NiTiSi2 in P4/nmm by r²SCAN-L → heat of formation -0.51 eV/atom
half-Heusler sodium zinc antimonide by PET-OMat-S (machine-learned potential) → heat of formation -0.26 eV/atom
AlTa3B8 in P6/mmm by OFR2 → heat of formation -0.48 eV/atom
Sr4AsBiO in I4mm by r²SCAN+D3(BJ)-ATM → heat of formation -1.82 eV/atom
Ga2InAlSb3As in Cm by HSE06 → heat of formation -0.29 eV/atom
MoYSi in P4/nmm by SevenNet-l3i5 (machine-learned potential) → heat of formation -0.66 eV/atom
Ba2MgO3 in Immm by r²SCAN+D4 → heat of formation -2.62 eV/atom
SrZnAgSn2 in I-4m2 by r²SCAN+D3(BJ) → heat of formation -0.40 eV/atom
Al2RuTi in F-43m by SCAN → heat of formation -0.68 eV/atom
NiAuHf2 in Amm2 by PBEsol → heat of formation -0.46 eV/atom
AgCuBeGeS4 in I-4 by r²SCAN → heat of formation -0.54 eV/atom
mercury dibromide (HgBr2) in P3m1 by vdW-DF3-opt1 → heat of formation -0.69 eV/atom [experimental value: HgBr2 (orthorhombic, Cmc21): formation enthalpy = -170.7 kJ/mol, or -0.5897 eV/atom (298.15 K)]
Na3Cs2H5 in C2/m by r²SCAN+SOC → heat of formation -0.25 eV/atom
NaCsAsH in P3m1 by LDA → heat of formation -0.50 eV/atom
AuAg3Se2 in R32 by PBEsol → heat of formation 0.02 eV/atom [experimental value: AuAg3Se2 (I4132): formation enthalpy = -77 kJ/mol (at 298 K, by galvanic cell measurements)]
SnZn2GeN4 in Pc by PBEsol → heat of formation -0.18 eV/atom